Calculations on Mg2InTaO6 [R3] with r²SCAN+rVV10 yield a volume of 11.1 Å³ per atom.
With r2SCAN, we obtain for TiPdGe [Pnma, no. 62] a volume of 15.5 Å³ per atom. Measurements on TiPdGe (P-62m) find a volume of 15.52 Å³/atom (293 K, diffraction).
With r²SCAN+U, we obtain for lithium cobalt(II) phosphate (LiCoPO4) [Cc, no. 9] a volume of 12.0 Å³ per atom. Experiment gives LiCoPO4 (Pnma) a volume of 10.11 Å³/atom (300 K, diffraction).
With r2SCAN, we obtain for MgCd2Se2S [Cmc21, no. 36] a volume of 26.7 Å³ per atom.
Calculations on Nb16F [P4/mmm, no. 123] (spin-restricted) with r2SCAN yield a volume of 17.6 Å³ per atom.
With r²SCAN+rVV10, we obtain for KGaTe2 [Fdd2] a volume of 35.6 Å³ per atom.
Calculations on TaCo2Al5 [I4/mmm, no. 139] with r2SCAN yield a volume of 13.5 Å³ per atom.
Calculations on KPrTe2 [R-3m] with r²SCAN+rVV10 yield a volume of 37.4 Å³ per atom. Measurements on it find a volume of 37.21 Å³/atom (diffraction).